PdCr(NH3)4O4 (I41/amd): calculated and measured properties

Volume: expt.: 9.30 Å³/atom (diffraction) | calculated: r2SCAN+rVV10 9.06 Å³/atom